Ba2BiSbO2Te3 (Cm) was studied in mBJ, where its theoretical band gap equals 1.3 eV.
RhPt8 (I4/mmm) (-0.75% [001] uniaxial strain) was studied in HSE06, where its density of states within about 0.2 eV of the Fermi level equals 1.423 states/eV per atom, its energy relative to the unstrained cell equals 0.134 meV/atom and its uniaxial stress, positive in tension equals -0.611 GPa.
Within r2SCAN, silica (SiO2) (P2_1/c) (under biaxial strain of -2.25% in the (100) plane) (remark: without LO-TO splitting) is found to have a highest zone-center phonon of 1274 cm-1. In the lab, unstrained SiO2 (rutile (stishovite), P42/mnm) shows a highest zone-centre phonon of 967 cm⁻¹ (Raman scattering).
B3P2As (Pmm2) was studied in PBEsol, where its theoretical band gap equals 1.0 eV.